{"compound": "Ir2NiTi", "space_group": "P4/mmm", "method": "r²SCAN", "shear modulus [GPa]": 156, "Young's modulus E [GPa]": 394, "ν": 0.27, "ρ [g/cc]": 15.2, "K [GPa]": 281, "universal elastic anisotropy index": 0.49}
{"compound": "Al23Ni6Gd4", "space_group": "C2/m", "method": "r²SCAN", "shear modulus [GPa]": 71.4, "Young's modulus E [GPa]": 175, "ν": 0.22, "ρ [g/cc]": 4.95, "K [GPa]": 105, "universal elastic anisotropy index": 0.27}
{"compound": "Os2RbO6 β-pyrochlore", "method": "r²SCAN", "shear modulus [GPa]": 85.0, "Young's modulus E [GPa]": 211, "ν": 0.24, "ρ [g/cc]": 7.22, "K [GPa]": 137, "universal elastic anisotropy index": 0.08}
{"compound": "Ru5CoSc6", "space_group": "Immm", "method": "r²SCAN", "shear modulus [GPa]": 56.8, "Young's modulus E [GPa]": 150, "ν": 0.32, "ρ [g/cc]": 7.12, "K [GPa]": 137, "universal elastic anisotropy index": 0.45}
{"compound": "Zr2Co3Ga4", "space_group": "Fmmm", "method": "r²SCAN", "shear modulus [GPa]": 60.1, "Young's modulus E [GPa]": 156, "ν": 0.30, "ρ [g/cc]": 7.95, "K [GPa]": 129, "universal elastic anisotropy index": 2.9}
{"compound": "Bi2NiMnO6", "space_group": "R3", "method": "r2SCAN+U", "shear modulus [GPa]": 62.9, "Young's modulus E [GPa]": 162, "ν": 0.29, "ρ [g/cc]": 8.80, "K [GPa]": 123, "universal elastic anisotropy index": 0.25}
{"compound": "InCrCo2", "space_group": "Fm-3m", "method": "r²SCAN", "shear modulus [GPa]": 69.3, "Young's modulus E [GPa]": 176, "ν": 0.27, "ρ [g/cc]": 8.65, "K [GPa]": 129, "universal elastic anisotropy index": 1.9}
{"compound": "TaInBa4O8", "space_group": "Cmmm", "method": "r²SCAN", "shear modulus [GPa]": 53.1, "Young's modulus E [GPa]": 137, "ν": 0.29, "ρ [g/cc]": 6.97, "K [GPa]": 111, "universal elastic anisotropy index": 0.13}
{"compound": "SnTeS4", "space_group": "P2/m", "method": "r2SCAN+rVV10", "shear modulus [GPa]": 19.1, "Young's modulus E [GPa]": 48.0, "ν": 0.25, "ρ [g/cc]": 4.33, "K [GPa]": 24.6, "universal elastic anisotropy index": 4.1}
{"compound": "Sb2Te2Se", "space_group": "R3m", "method": "r2SCAN+rVV10", "shear modulus [GPa]": 20.5, "Young's modulus E [GPa]": 51.1, "ν": 0.24, "ρ [g/cc]": 6.23, "K [GPa]": 30.5, "universal elastic anisotropy index": 1.6, "experiment": "Sb2Te2Se (R-3m): bulk modulus 44 GPa (powder, high-pressure X-ray diffraction)"}
{"compound": "InIr2Ba2", "space_group": "C2/c", "method": "r²SCAN", "shear modulus [GPa]": 25.6, "Young's modulus E [GPa]": 67.4, "ν": 0.32, "ρ [g/cc]": 9.45, "K [GPa]": 59.9, "universal elastic anisotropy index": 0.27}
{"compound": "SrSO3", "space_group": "P21/m", "method": "r²SCAN", "shear modulus [GPa]": 36.1, "Young's modulus E [GPa]": 91.3, "ν": 0.26, "ρ [g/cc]": 3.94, "K [GPa]": 61.7, "universal elastic anisotropy index": 0.54, "experiment": "SrSO3 (orthorhombic): density 3.9 g/cm³"}
{"compound": "C10H10N4O2", "space_group": "C2/c", "method": "r2SCAN+rVV10", "shear modulus [GPa]": 7.8, "Young's modulus E [GPa]": 19.6, "ν": 0.25, "ρ [g/cc]": 1.58, "K [GPa]": 10.9, "universal elastic anisotropy index": 2.0}
{"compound": "Sn2OF5", "space_group": "C2/m", "method": "r²SCAN", "shear modulus [GPa]": 26.1, "Young's modulus E [GPa]": 68.0, "ν": 0.30, "ρ [g/cc]": 5.05, "K [GPa]": 54.4, "universal elastic anisotropy index": 3.0}
{"compound": "AgNi4La2P3", "space_group": "P-4m2", "method": "r²SCAN", "shear modulus [GPa]": 42.5, "Young's modulus E [GPa]": 115, "ν": 0.36, "ρ [g/cc]": 7.39, "K [GPa]": 136, "universal elastic anisotropy index": 0.06}
{"compound": "ordered Ba0.5Sr0.5Te", "space_group": "R-3m", "method": "r2SCAN+rVV10", "shear modulus [GPa]": 20.6, "Young's modulus E [GPa]": 51.5, "ν": 0.25, "ρ [g/cc]": 4.98, "K [GPa]": 34.4, "universal elastic anisotropy index": 1.3}
{"compound": "Al4Sc2Ba6O15", "space_group": "P2/c", "method": "r²SCAN", "shear modulus [GPa]": 63.3, "Young's modulus E [GPa]": 159, "ν": 0.25, "ρ [g/cc]": 5.19, "K [GPa]": 105, "universal elastic anisotropy index": 0.41}
{"compound": "AlMg14Y", "space_group": "Amm2", "method": "r²SCAN", "shear modulus [GPa]": 18.3, "Young's modulus E [GPa]": 47.9, "ν": 0.31, "ρ [g/cc]": 2.07, "K [GPa]": 41.8, "universal elastic anisotropy index": 1.3}
{"compound": "InRuEr2", "space_group": "P4/mmm", "method": "r²SCAN", "shear modulus [GPa]": 43.5, "Young's modulus E [GPa]": 112, "ν": 0.28, "ρ [g/cc]": 10.3, "K [GPa]": 84.5, "universal elastic anisotropy index": 0.98}
{"compound": "MnPd6Pt5", "space_group": "Cmmm", "method": "r²SCAN", "shear modulus [GPa]": 65.3, "Young's modulus E [GPa]": 178, "ν": 0.36, "ρ [g/cc]": 15.4, "K [GPa]": 211, "universal elastic anisotropy index": 0.89}
{"compound": "Sn2SrTe3", "space_group": "P-3m1", "method": "r2SCAN+rVV10", "shear modulus [GPa]": 26.1, "Young's modulus E [GPa]": 65.0, "ν": 0.25, "ρ [g/cc]": 5.79, "K [GPa]": 42.5, "universal elastic anisotropy index": 2.2}
{"compound": "As2Te2Se", "space_group": "R-3m", "method": "r2SCAN+rVV10", "shear modulus [GPa]": 23.1, "Young's modulus E [GPa]": 57.0, "ν": 0.23, "ρ [g/cc]": 6.03, "K [GPa]": 31.0, "universal elastic anisotropy index": 2.4}
{"compound": "PtNiF6", "space_group": "R-3", "method": "r2SCAN+U", "shear modulus [GPa]": 31.5, "Young's modulus E [GPa]": 77.9, "ν": 0.24, "ρ [g/cc]": 6.38, "K [GPa]": 46.4, "universal elastic anisotropy index": 2.5, "experiment": "density 6.35 g/cm³ (LiSbF6 type, powder)"}
{"compound": "Ga3CuY4", "space_group": "P4/mmm", "method": "r²SCAN", "shear modulus [GPa]": 40.3, "Young's modulus E [GPa]": 102, "ν": 0.26, "ρ [g/cc]": 5.84, "K [GPa]": 72.0, "universal elastic anisotropy index": 0.56}
{"compound": "Sn3Sr4O10", "space_group": "I4/mmm", "method": "r²SCAN", "shear modulus [GPa]": 86.9, "Young's modulus E [GPa]": 218, "ν": 0.25, "ρ [g/cc]": 6.06, "K [GPa]": 147, "universal elastic anisotropy index": 0.07}
{"compound": "Ir6RhNi", "space_group": "P4/mmm", "method": "r²SCAN", "shear modulus [GPa]": 193, "Young's modulus E [GPa]": 486, "ν": 0.26, "ρ [g/cc]": 19.8, "K [GPa]": 337, "universal elastic anisotropy index": 0.22}
{"compound": "YTaGe", "space_group": "I4/mmm", "method": "r²SCAN", "shear modulus [GPa]": 57.4, "Young's modulus E [GPa]": 146, "ν": 0.27, "ρ [g/cc]": 8.98, "K [GPa]": 107, "universal elastic anisotropy index": 2.9}
{"compound": "BiNbZr", "space_group": "I4/mmm", "method": "r²SCAN", "shear modulus [GPa]": 30.1, "Young's modulus E [GPa]": 82.7, "ν": 0.38, "ρ [g/cc]": 9.68, "K [GPa]": 109, "universal elastic anisotropy index": 7.9}
{"compound": "AgMn2Zr3", "space_group": "P4/mmm", "method": "r²SCAN", "shear modulus [GPa]": 38.2, "Young's modulus E [GPa]": 100, "ν": 0.31, "ρ [g/cc]": 7.04, "K [GPa]": 89.2, "universal elastic anisotropy index": 2.0}
{"compound": "Ti8C3O3N", "space_group": "R-3m", "method": "r²SCAN", "shear modulus [GPa]": 127, "Young's modulus E [GPa]": 321, "ν": 0.26, "ρ [g/cc]": 5.08, "K [GPa]": 222, "universal elastic anisotropy index": 0.04}
{"compound": "Sb2TeSe2", "space_group": "R-3m", "method": "r2SCAN+rVV10", "shear modulus [GPa]": 21.1, "Young's modulus E [GPa]": 52.4, "ν": 0.24, "ρ [g/cc]": 6.07, "K [GPa]": 30.9, "universal elastic anisotropy index": 1.4}
{"compound": "Ba3SnN", "space_group": "P63/mmc", "method": "r2SCAN+rVV10", "shear modulus [GPa]": 9.4, "Young's modulus E [GPa]": 25.2, "ν": 0.34, "ρ [g/cc]": 5.37, "K [GPa]": 25.5, "universal elastic anisotropy index": 4.5}